InZr5 (Cmmm) | PET-OMat-S (machine-learned potential) | cell volume per atom: 22.8 Å3/atom
Zn2IrSr (R3m) | HSE06 | calculated band gap: 0.00 eV
TiYLa2 (Pmmm) | PBEsol | B0: 40 GPa
B3 magnesium telluride | RS-DDH | calculated band gap: 3.62 eV [lab value: band gap 3.5 eV (quoted in the Experimental column of Table 1)]
NiAs-type scandium monotelluride (P6_3/mmc), -2% biaxial strain in the (11-20) plane | PBEsol | lowest ω_opt(Γ) (< 0 if imaginary): 124.6 cm^-1
Nb4Ta3Mo2 (P-3m1), on the lattice of Nb4W3Mo2 | PET-OMAD-S (machine-learned potential) (remark: without LO-TO splitting) | maximum zone-center phonon frequency (no LO-TO splitting): 234 cm^-1
Bi3ScLu5Te3 (Cm) | HSE06 | cell volume per atom: 28.3 Å3/atom
Cd2SeTe (I-42d), at 1 GPa | bond-order (force field) | cell volume per atom: 29.9 Å3/atom